Simulation summary

HSE06+BSE predicts that PNO₂F₆ (space group C2/m) (at 2 GPa) has a binding energy of the lowest zero-momentum exciton of 3.159 eV, an excitation energy of the lowest-lying bright excitonic state of 3.858 eV and a real part of the complex refractive index at 589 nm with excitonic effects of 1.496.
DFT-PBEsol predicts that ordered Cd₀.₂Hg₀.₂Zn₀.₆Se (space group R3m) (remark: doubtful) has an average κL at 300 K of 2.128 W/m-K and an isotopically pure lattice thermal conductivity κ_pure at 300 K, averaged over x, y and z of 2.172 W/m-K.
HISS gives ScBiS₂ (space group C2/c) a calculated E_gap of 0.00 eV.
rVV10 predicts that Ti2PtSSe5 (space group P3m1) (at 4 GPa) has a lowest optical-branch frequency at the BZ center (negative for an imaginary mode) of 36.50 cm^-1.
DFT (r2SCAN) predicts that VSe (space group P6₃/mmc) (-2.4% biaxial strain in the (0001) plane) (remark: not the ground state) has a calculated E_gap of 0.00 eV.
hybrid DFT (HSE06) predicts that TiZrGe2Si2 (space group F222) has a calculated E_gap of 0.00 eV.
AM05 gives LaZr₂Zn (space group P4/mmm) a volume per atom of 22.2 Å³ per atom.
AM05 predicts that Pb4Mg3Se2Te5 (space group R3m) has an electron effective mass m* of 0.65 mₑ.
In experiments on Zr2Si (I4/mcm), the density is 5.99 g/cm³. DFT (r2SCAN) gives Zr₂Si (space group P6̄2m) a density ρ of 5.875 g/cm³, an average nearest-neighbor distance of 2.787 Å, a unit-cell edge length a of 7.380 Å, a length of lattice vector c of 3.785 Å and a first-shell ⟨d⟩ at the Zr site of 2.990 Å.
SevenNet-l3i5 (machine-learned potential) gives ZrTaO₄F (space group P222₁) a heat of formation of -3.12 eV atom⁻¹.
In the lab, unstrained TiO2 (anatase, I41/amd) shows a smallest direct gap of 3.98 eV (experiment quoted from earlier work). r²SCAN+D3(BJ)-ATM predicts that TiO2-II (space group Pbcn) (+5.4% shear strain between [001] and [100]) has a calculated smallest direct gap of 3.069 eV.
hybrid DFT (HSE06) predicts that 3R-CuAlO₂ has a calculated smallest direct gap of 3.997 eV.
DFT-PBEsol predicts that RbPS₂ (space group Cc) (remark: doubtful) has an electron effective mass m* of 1.68 mₑ.
r²SCAN+rVV10 predicts that AlSiTe₃ (space group C2/m) has a unit-cell edge length a of 6.855 Å, a unit-cell edge length b of 11.88 Å, a length of lattice vector c of 7.529 Å, a density ρ of 4.972 g/cm³, an average nearest-neighbor distance of 2.530 Å and a β (conventional cell) of 107.5 °.
DFT (LDA) predicts that L12 TaIr₃ (at 8 GPa) has a density of electronic states g(E) within roughly 0.2 eV on either side of the Fermi level of 0.348 states/eV per atom and a Fermi-surface average of vF of 6.433 10⁵ m/s.
DFT-PBEsol gives HfZr₂PbO₈ (space group I4̄2m) a G_VRH of 50.80 GPa, an E_Hill of 139.6 GPa, a second-order elastic constant C11 of 411.1 GPa, a second-order elastic constant C12 of 130.8 GPa, a second-order elastic constant C13 of 84.92 GPa and a second-order elastic constant C33 of 275.5 GPa.